First-principles data

hexagonal Si$_3$C (P6$_3$mc, hexagonal), fixed Ge$_3$C cell by DFT-LDA => DOS within ~0.2 eV of E$_F$ 0.155 states/eV per atom
monoclinic ZnAl$_2$GeN$_4$ (Pm, monoclinic) by DFT-LDA => E$_f$ -1.13 eV atom⁻¹
cubic AgAt (F$\bar{4}$3m, cubic) by LAK => calculated min. direct gap 0.775 eV
tetragonal YTiS (P4/nmm, tetragonal) by TM => atomic volume 20.4 Å³/atom
BaNiSnSb (Cmcm) by MACE-MPA-0 (machine-learned potential) (remark: without LO-TO splitting) => highest optical phonon frequency at Γ 197 cm-1
BiInSb2Te6 (Imm2) by SG4 => atomic volume 30.6 Å³/atom
K2CdSiSe4 (I-4) by DFT (r2SCAN) => average electron effective mass 0.30 mₑ
tetragonal MoPt (P4/mmm, tetragonal) by HSE12s => DOS within ~0.2 eV of E$_F$ 0.662 states/eV per atom, average Fermi velocity 5.469 10⁵ m/s
hexagonal SiC (P$\bar{6}$m2, hexagonal), -1% [11$\bar{2}$0] uniaxial strain by r2SCAN+rVV10 => atomic volume 13.9 Å³/atom [experiment: unstrained SiC (24-layer polytype, R3m): volume 10.37 Å³/atom (diffraction)]
cubic Mn$_3$Ru (Pm$\bar{3}$m, cubic) by DFT (PBEsol) (remark: doubtful) => elastic constant C$_{44}$ 206.6 GPa, VRH Poisson's ratio 0.280, polycrystalline longitudinal sound velocity 7.333 km s⁻¹, transverse wave speed c$_T$ in a polycrystalline solid 4.056 km s⁻¹, Θ$_D$ (elastic) 601.4 K
rhombohedral ordered Zn$_{0.2}$Cd$_{0.8}$S$_{0.4}$Se$_{0.6}$ (R3m, rhombohedral) by Stillinger-Weber (force field) => lowest zone-center optical phonon frequency (negative if imaginary) 43.83 cm-1
trigonal In$_3$Sb$_2$ (P$\bar{3}$m1, trigonal) by DFT-LDA => DOS within ~0.2 eV of E$_F$ 0.364 states/eV per atom
rhombohedral ordered Mg$_{0.2}$Zn$_{0.8}$S$_{0.8}$Se$_{0.2}$ (R3m, rhombohedral) by r2SCAN+D3(BJ) => average high-frequency dielectric constant 5.223, mean long-wavelength refractive index 2.285, birefringence (n$_e$ − n$_o$) -0.022
orthorhombic Al$_3$BP$_3$Sb (Amm2, orthorhombic) by DFT (PBEsol) => E$_f$ -0.28 eV atom⁻¹
monoclinic NaAlSe$_2$O$_8$ (C2/m, monoclinic) by DFT (r2SCAN) => atomic volume 12.6 Å³/atom
clausthalite (PbSe), (110) plane strained biaxially by -1% by rev-vdW-DF2 => atomic volume 29.0 Å³/atom [experiment: unstrained PbSe (Fm-3m): volume 28.45 Å³/atom (120 K, diffraction)]